Calculated properties

Ag2 Y1 (space group I4/mmm), strained +0.75% in shear between [110] and [001] by DFT-PBE => ⟨d_NN⟩ 3.035 angstrom, min. Y–1NN distance 3.059 angstrom, distance from Y to its farthest first-shell neighbor 3.090 angstrom
Ba2BiTaO6 (space group R-3), +1.6% biaxial strain in the (0001) plane, other dimensions held by DFT-PBEsol (remark: doubtful) => hole conductivity effective mass (directional harmonic mean) 0.439 m_e, energy relative to the unstrained structure 7.740 meV per atom
MgZrN2 (space group Ima2) by DFT-PBEsol => electron effective mass 0.49 m_e
Cu2ZnSnSe4 (space group I-42m), -1.5% biaxial strain in the (100) plane by DFT-PBEsol => c lattice constant 11.15 angstrom, mass density 5.795 g cm⁻³, ⟨d_NN⟩ 2.411 angstrom, min. Sn–1NN distance 2.585 angstrom, distance from Sn to its farthest first-shell neighbor 2.585 angstrom, ε_⊥ (normal to the (100) plane) 1.934 % [experiment: unstrained Cu2ZnSnSe4 (stannite, I-42m): a = 5.688, c = 11.341 Å (300 K), density 5.67 g/cm³ (298 K)]
ordered Hf0.5Ti0.5B (space group Pmc21) by DFT (LDA) => electronic density of states near the Fermi level (within about 0.2 eV) 0.515 states/eV per atom
C1 N1 Nb2 (space group P4/mmm) by revPBE (remark: doubtful: it includes the strain energy of another functional's geometry) => energy relative to the P4/nmm ordering -0.050 meV per atom
SnSiGe2 (space group Cm), +1% uniaxial strain along [100] by GFN1-xTB (tight binding) => cell volume per atom 25.3 Å³ per atom
ordered FeGe0.25Si0.75 (space group R3) by DFT-PBE => cell volume per atom 11.4 Å³ per atom
Ir3 O8 Rh1 (space group Cmmm) by DFT-PBEsol => electronic density of states near the Fermi level (within about 0.4 eV) 0.467 states/eV per atom
Ni1 Pd2 Pt1 Si4 (space group Pm) by DFT-PBEsol => electronic density of states near the Fermi level (within about 0.4 eV) 0.282 states/eV per atom
Ge2 Ta1 Ti1 (space group P4/mmm) by WC => electronic density of states near the Fermi level (within about 0.2 eV) 0.699 states/eV per atom, Fermi velocity averaged over the Fermi surface 3.937 10⁵ m/s
B1 Mn1 O3 (space group C2/c) by PBE+U => cell parameter a 8.340 angstrom, cell parameter along the b axis 4.594 angstrom, c lattice constant 5.919 angstrom, β (conventional cell) 122.8 °
Se5 Ta1 Te3 W3 (space group Pm), +1.5% uniaxial deformation along [100] by PBE+D3(BJ) => cell parameter a 5.968 angstrom
In3GaTe4 (space group I422), +3% biaxial strain in the (110) plane by DFT-r2SCAN => cell parameter a 8.527 angstrom, c lattice constant 7.402 angstrom, mass density 5.712 g cm⁻³, ⟨d_NN⟩ 3.031 angstrom, min. Te–1NN distance 2.838 angstrom, distance from Te to its farthest first-shell neighbor 2.854 angstrom
ordered Ge0.9Si0.1 (space group I-4m2) by r²SCAN+rVV10 (remark: doubtful) => electron effective mass 0.13 m_e
ordered InP0.5As0.5 (space group P-4m2) by rSCAN => calculated minimum direct band gap 0.542 eV
S4 Se2 V3 (space group P-3m1), +1.5% strain along the [11-20] axis, no transverse cell relaxation by DFT (LDA) (remark: doubtful) => electronic density of states near the Fermi level (within about 0.2 eV) 0.788 states/eV per atom
Ga4TeSeS2 (space group P3m1) by PBE+D3(BJ) => incompressibility 32 GPa
kesterite-type Cu2MnSnS4 by DFT-PBE => magnetization M 0.62 μB per atom [experiment: Cu2MnSnS4 (I-42m): saturation moment per atom 0.5875 μB (in a saturating field, 1.4 K, vibrating-sample magnetometry)]
ordered Sn0.5Si0.5C (space group P63mc) by GW (G0W0 from PBE) => calculated minimum direct band gap 3.003 eV
ordered Si0.5Ge0.5 (space group P3m1), +3% (11-20) biaxial strain by DFT (LDA) => cell volume per atom 22.1 Å³ per atom
Nb3Cr3Ga2 (space group Pmm2) by DFT-r2SCAN (remark: doubtful) => electronic density of states near the Fermi level (within about 0.2 eV) 0.690 states/eV per atom, near-E_F spin polarization 10.29 %, largest single-site spin moment (m_max) 2.359 μ_B
Al2 In1 N6 Sc3 (space group C2), -3% uniaxial deformation along [001] by r²SCAN+rVV10 => hole conductivity effective mass (directional harmonic mean) 0.529 m_e, energy relative to the unstrained structure 12.79 meV per atom, uniaxial normal stress (compression negative) -12.97 GPa
Al3 Cd3 In1 O12 Sc2 (space group Cm), at the lattice parameters of Sc2InAl3Mg3O12 by LAK => calculated electronic band gap 3.03 eV